{"compound": "BeTe4Zn3", "space_group": "R3m, No. 160", "method": "PBE0", "calculated E_g (direct) [eV]": 3.233}
{"compound": "AlBiO3", "space_group": "I4/mcm, No. 140", "method": "LDA", "calculated E_g (direct) [eV]": 1.473}
{"compound": "LiGaAsCl", "space_group": "I212121", "system": "-2% biaxial strain in the (010) plane", "method": "PBE", "calculated E_g (direct) [eV]": 1.186}
{"compound": "AsP", "system": "2D slab, +0.75% equibiaxial in-plane strain", "method": "rSCAN", "calculated E_g (direct) [eV]": 0.980}
{"compound": "Ca2Pb", "space_group": "Fm-3m, No. 225", "method": "GW (G0W0 from PBEsol)", "calculated E_g (direct) [eV]": 1.255, "observed": "Ca2Pb (Pnma): band gap 0.45 eV (approximate)"}
{"compound": "ordered BaZr0.5Ti0.5O3", "space_group": "Fm-3m, No. 225", "system": "+0.5% equibiaxial strain in (001)", "method": "PBEsol", "calculated E_g (direct) [eV]": 2.326}
{"compound": "InGaN2", "space_group": "P3m1", "method": "GW (G0W0 from LDA)", "calculated E_g (direct) [eV]": 0.815, "observed": "In0.5Ga0.5N (alloy, wurtzite, P63mc): band gap 1.75 eV (film, 295 K, optical absorption)"}
{"compound": "O2Ti-II", "method": "PBEsol0", "calculated E_g (direct) [eV]": 4.964, "observed": "O2Ti (anatase, I41/amd): smallest direct gap 3.98 eV (experiment quoted from earlier work)"}
{"compound": "Ga3Al2N5", "space_group": "R3m", "system": "+1.5% biaxial strain in the (0001) plane, other dimensions held", "method": "r²SCAN+rVV10", "calculated E_g (direct) [eV]": 2.596, "observed": "Al0.4Ga0.6N (alloy, wurtzite, P63mc): band gap 4.22 eV (film, 295 K, optical transmission)"}
{"compound": "tetragonal GeO2", "method": "GW (G0W0 from PBE)", "calculated E_g (direct) [eV]": 3.332, "observed": "band gap 4.68 eV (rutile)"}
{"compound": "ferroelectric NNaO2", "method": "BLYP+D3(BJ)", "calculated E_g (direct) [eV]": 2.490, "observed": "optical gap 3.22 eV (77 K, optical absorption onset)"}
{"compound": "GeO6Si2", "space_group": "C2, No. 5", "system": "+0.5% equibiaxial strain in (001)", "method": "HSE06", "calculated E_g (direct) [eV]": 6.964}
{"compound": "HgSbSeS2", "system": "sheet, +0.8% biaxial strain in its plane", "method": "HSE06@PBE", "calculated E_g (direct) [eV]": 1.938}
{"compound": "AlIn5P6", "space_group": "P-4m2, No. 115", "system": "6 GPa", "method": "HSE06@PBE", "calculated E_g (direct) [eV]": 2.054}
{"compound": "Al3La3N2O6", "space_group": "Cm, No. 8", "system": "+2.4% strain applied along the [001] axis", "method": "PBE", "calculated E_g (direct) [eV]": 2.548}
{"compound": "GeHfO8Ti2", "space_group": "Pmm2, No. 25", "system": "strained +0.75% in shear between [010] and [001]", "method": "PBE+D3(BJ)", "calculated E_g (direct) [eV]": 2.315}
{"compound": "AuScO3", "space_group": "C2/c", "method": "PBE", "calculated E_g (direct) [eV]": 1.083}
{"compound": "S2Se2SnTi", "space_group": "P3m1, No. 156", "system": "(0001) in-plane biaxial strain of +1%, no out-of-plane cell relaxation", "method": "B3LYP", "remark": "doubtful: the step to a band edge, which was taken from another method's bands, may not hold here", "calculated E_g (direct) [eV]": 1.469}
{"compound": "BeO4Te", "space_group": "I-4, No. 82", "system": "strained +3.6% in shear between [100] and [001]", "method": "GLLB-SC", "calculated E_g (direct) [eV]": 5.727}
{"compound": "ordered In0.25Ga0.75Se0.75S0.25", "space_group": "P3m1, No. 156", "system": "+4.5% strain along [1-100], no Poisson relaxation", "method": "PBE+D3(BJ)", "calculated E_g (direct) [eV]": 0.282}
{"compound": "K2Na2OI2", "space_group": "I4/mmm", "system": "+5.4% shear strain between [100] and [001]", "method": "BLYP", "calculated E_g (direct) [eV]": 1.567}
{"compound": "As2Te3", "system": "2D slab, +1.6% equibiaxial in-plane strain", "method": "revPBE", "calculated E_g (direct) [eV]": 0.813}
{"compound": "ScInN2", "space_group": "P4/mmm", "method": "GW (G0W0 from PBE)", "calculated E_g (direct) [eV]": 1.490}
{"compound": "HfO3Sn", "space_group": "R-3, No. 148", "method": "HSE06", "calculated E_g (direct) [eV]": 4.096}
{"compound": "Al5BN6", "space_group": "R3, No. 146", "system": "(0001) in-plane biaxial strain of +1%, no out-of-plane cell relaxation", "method": "PBE0@PBE", "calculated E_g (direct) [eV]": 6.209}
{"compound": "ClCuGaP", "space_group": "I2_12_12_1, No. 24", "system": "+2% equibiaxial strain in (100)", "method": "PBEsol", "calculated E_g (direct) [eV]": 0.792}
{"compound": "ordered Sn1.5Ge0.5SiN4", "space_group": "Pm, No. 6", "system": "-1.5% strain applied along the [010] axis", "method": "optB88-vdW", "calculated E_g (direct) [eV]": 1.116}
{"compound": "ordered MoS1.5Se0.5", "space_group": "P3m1, No. 156", "system": "-1.5% strain applied along the [1-100] axis", "method": "rSCAN", "calculated E_g (direct) [eV]": 1.480}
{"compound": "As2Br2HgIn2", "space_group": "C2, No. 5", "system": "strained +3.38% in shear between [001] and [010]", "method": "HSE06@PBE", "calculated E_g (direct) [eV]": 1.967}
{"compound": "ordered LaTa0.5Nb0.5O4", "space_group": "C2, No. 5", "system": "(100) in-plane biaxial strain of -2.25%, no out-of-plane cell relaxation", "method": "HSE06@PBE", "calculated E_g (direct) [eV]": 5.938}
{"compound": "KBiHf2O6", "space_group": "Pmm2", "system": "at 10 GPa", "method": "HSE06@PBE", "calculated E_g (direct) [eV]": 5.370}
{"compound": "CaPbTi2O6", "space_group": "P4mm", "system": "+1.2% uniaxial strain along [110]", "method": "PBEsol", "calculated E_g (direct) [eV]": 2.636}